{"compound": "SnNb2O6", "space_group": "C2/c", "system": "(001) surface, 8.3 Å film", "method": "HSE03", "calculated smallest direct gap [eV]": 3.302}
{"compound": "TlHBr2", "system": "film, in (100) orientation,, thickness ≈ 7 Å, indices referred to the ordered cell", "method": "DFT (PBEsol)", "calculated smallest direct gap [eV]": 2.717}
{"compound": "KHBr2(11-20) surface", "space_group": "P63/mmc", "system": "5.1 Å thick layer", "method": "HSE06 hybrid DFT", "calculated smallest direct gap [eV]": 5.832}
{"compound": "Li2S(11-20) surface", "space_group": "P63/mmc", "system": "7.8 Å thick layer", "method": "r2SCAN meta-GGA", "calculated smallest direct gap [eV]": 3.920}
{"compound": "Pb4SnS2Se3", "space_group": "Cm", "method": "TM", "calculated smallest direct gap [eV]": 0.209}
{"compound": "Fr3IrF6(110) surface", "space_group": "Fm-3m", "system": "6.8 Å thick layer", "method": "HSE06 hybrid DFT", "remark": "doubtful: the cells may differ in a second way, such as a distortion that only some of them made, so their differences needn't come from the stated change", "calculated smallest direct gap [eV]": 2.853}
{"compound": "ScGe2Sb3Te8", "space_group": "Cm", "system": "two-dimensional crystal, 1-layer-thick film", "method": "HSE06 hybrid DFT", "calculated smallest direct gap [eV]": 0.308}
{"compound": "Mo5S6Se4", "space_group": "Cm", "method": "HISS", "calculated smallest direct gap [eV]": 2.065, "directionally averaged hole effective mass (harmonic mean) [m_0]": 0.717}
{"compound": "Hf2CSe(11-20) surface", "space_group": "R3m", "system": "5.1 Å thick layer", "method": "HSE03", "remark": "doubtful: the gap is so narrow that the bands may be crossed or inverted", "calculated smallest direct gap [eV]": 0.122}
{"compound": "InAl4As3Sb2(010) surface", "space_group": "Cm", "system": "4.2 Å thick layer", "method": "HSE12", "calculated smallest direct gap [eV]": 2.609}
{"compound": "Ga6P5As(10-10) surface", "space_group": "P31m", "system": "5.8 Å thick layer", "method": "HISS", "calculated smallest direct gap [eV]": 2.378}
{"compound": "AgBSe2", "space_group": "P-1", "method": "HSE06+D3", "calculated smallest direct gap [eV]": 1.932, "directionally averaged hole effective mass (harmonic mean) [m_0]": 0.739}
{"compound": "CuCdGaS3(010) surface", "space_group": "Cm", "system": "7.7 Å thick layer", "method": "DFT-LDA", "calculated smallest direct gap [eV]": 1.200}
{"compound": "BaSnS3", "space_group": "Pnma", "method": "HSE06 hybrid DFT", "calculated smallest direct gap [eV]": 2.000}
{"compound": "LaNbO4(010) surface", "space_group": "P2/c", "system": "11.3 Å thick layer", "measured": "bulk LaNbO4 (monoclinic fergusonite, C2/c): band gap 4.35 eV (powder, UV-vis diffuse reflectance)", "method": "HSEsol+SOC", "calculated smallest direct gap [eV]": 5.224}
{"compound": "In2ZrI6", "space_group": "R-3", "system": "two-dimensional crystal, 2-layer slab", "method": "r2SCAN+rVV10", "calculated smallest direct gap [eV]": 1.576}
{"compound": "CdZn4S5(100) surface", "space_group": "Imm2", "system": "7.7 Å thick layer", "measured": "CdZn4S5 (alloy, F-43m): band gap 3.25 eV (film, 190 nm, optical absorption)", "method": "HISS", "calculated smallest direct gap [eV]": 3.828}
{"compound": "Li2ZrO3", "space_group": "Cmmm", "measured": "Li2ZrO3 (C2/c): smallest direct gap 5.5 eV (powder, UV-vis diffuse reflectance)", "method": "HSE12s", "calculated smallest direct gap [eV]": 6.148}
{"compound": "In2GaAlS6(110) surface", "space_group": "C2/c", "system": "8.3 Å thick layer", "method": "HSE03", "calculated smallest direct gap [eV]": 2.618}
{"compound": "CuInS2", "system": "film, in (010) orientation,, thickness: approx. 8 Å, indexing: ordered cell, substitution: Se for outermost S", "method": "HISS", "calculated smallest direct gap [eV]": 2.239}
{"compound": "Rb2TeO2F4", "system": "film, in (110) orientation,, approximately 10 Å in thickness, {10-10}-oriented with respect to the parent hexagonal axes", "method": "HISS", "calculated smallest direct gap [eV]": 6.077}
{"compound": "Ba2AuSb(110) surface", "space_group": "Fm-3m", "system": "5.7 Å thick layer", "method": "PBEsol+D3", "calculated smallest direct gap [eV]": 0.728}
{"compound": "Pb4SSe2Te(001) surface", "space_group": "C2/m", "system": "7.1 Å thick layer", "method": "r2SCAN meta-GGA", "remark": "doubtful: the cell's symmetry or starting geometry may have kept it from a lower structure", "calculated smallest direct gap [eV]": 0.636}
{"compound": "Sb2OS2(110) surface", "space_group": "Cmc21", "system": "3.7 Å thick layer", "method": "HSEsol", "calculated smallest direct gap [eV]": 2.407}